Q: What does HSEsol give for MgInPTe (Pmn21)?
A: The E_form is -0.62 eV atom⁻¹.

Q: What does HSE06 give for ZnRh2Se4 (zinc rhodium selenide) (Fd-3m, No. 227)?
A: The theoretical band gap Eg is 1.33 eV.

Task: estimate the HSE06 result for NaHP2O6 (P1, No. 1).
Answer: magnetic moment per atom 0.00 μB/atom

Task: estimate the r2SCAN+rVV10 result for YCBr (C2/m, No. 12).
Answer: magnetic moment per atom 0.00 μB/atom

Task: estimate the r²SCAN result for filled skutterudite Fe4CeP12.
Answer: modulus of elasticity in shear 145 GPa and Young's modulus E 339 GPa

Task: estimate the PBE result for LiVMoO6 (lithium vanadium molybdenum oxide) (Cc, No. 9).
Answer: magnetic moment per atom 0.00 μB/atom

Q: What does r2SCAN+rVV10 give for PbAl2O4 (lead aluminum oxide) (Ama2, No. 40)?
A: The E_form is -2.74 eV atom⁻¹.

Q: What does a test of r2SCAN+rVV10's magnetic order (no splitting calculated) give for hauerite (MnS2) (Pa-3, No. 205)?
A: The HSE06-calculated average altermagnetic (AM) splitting of opposite-spin bands is 0.000 eV.

Q: What does r²SCAN give for LiCuFe2S4 (lithium copper iron sulfide) (I-4, No. 82)?
A: The mass per unit volume is 3.45 g/cm³ and the cohesive energy of the solid is 4.07 eV atom⁻¹.

Q: What does BEEF-vdW give for NaFeO2 (sodium iron oxide) (Ima2, No. 46)?
A: The E_form is -1.49 eV atom⁻¹.
When Na2Fe2O4 (phase not stated) is measured, the formation enthalpy is -1330.5 kJ/mol (298 K).

Task: estimate the r2SCAN+rVV10 result for Rb2NaTlCl6 (rubidium sodium thallium chloride) (Fm-3m, No. 225).
Answer: cell volume per atom 28.7 Å3/atom

Task: estimate the r²SCAN result for CaV2O4 (calcium vanadium oxide) (I4_1/a, No. 88).
Answer: cell volume per atom 11.4 Å3/atom
In the lab, CaV2O4 (Pnma) shows a volume of 10.54 Å³/atom (diffraction).

Q: What does r²SCAN give for YSc2Fe6 intermetallic (I4_1/amd, No. 141)?
A: The cell volume per atom is 15.3 Å3/atom.

Task: estimate the PBE result for ZrB (zirconium boride) (Pbam, No. 55).
Answer: cell volume per atom 13.7 Å3/atom

Q: What does r2SCAN+rVV10 give for Na2CeAs2 (sodium cerium arsenide) (P-3m1, No. 164)?
A: The magnetic moment per atom is 0.00 μB/atom.

Task: estimate the r²SCAN result for Ba3Gd2Sc2O9 (barium gadolinium scandium oxide) (R32, No. 155).
Answer: magnetic moment per atom 0.00 μB/atom

Q: What does r2SCAN+U+rVV10 give for VReCl6 (P-31c)?
A: The cell volume per atom is 22.8 Å3/atom.

Q: What does r²SCAN give for Fe2Mn2SiP (P2_1/m, No. 11)?
A: The mass per unit volume is 6.50 g/cm³, the formation energy ΔEcp relative to the most competing phases is 64 meV/atom, the cohesive energy of the solid is 4.37 eV atom⁻¹ and the DOS at the Fermi level is 0.39 per eV per atom.

Task: estimate the r²SCAN result for VTaYLuO8 (C2, No. 5).
Answer: cell volume per atom 11.8 Å3/atom

Q: What does r2SCANh give for Mg6RbSe6Br (Imm2, No. 44)?
A: The theoretical minimum direct energy gap is 3.90 eV and the mass per unit volume is 3.34 g/cm³.

Q: What does r²SCAN give for Al2O2BrCl (Pmm2, No. 25)?
A: The magnetic moment per atom is 0.00 μB/atom.

Q: What does r2SCAN+rVV10 give for K2SnBi2 intermetallic (Ibam, No. 72)?
A: The magnetic moment per atom is 0.00 μB/atom.

Q: What does r2SCAN+rVV10 give for CsSnBr2Cl (Pnma)?
A: The cell volume per atom is 36.5 Å3/atom.

Task: estimate the r²SCAN result for InGaTe5 (indium gallium telluride) (I-4, No. 82).
Answer: magnetic moment per atom 0.00 μB/atom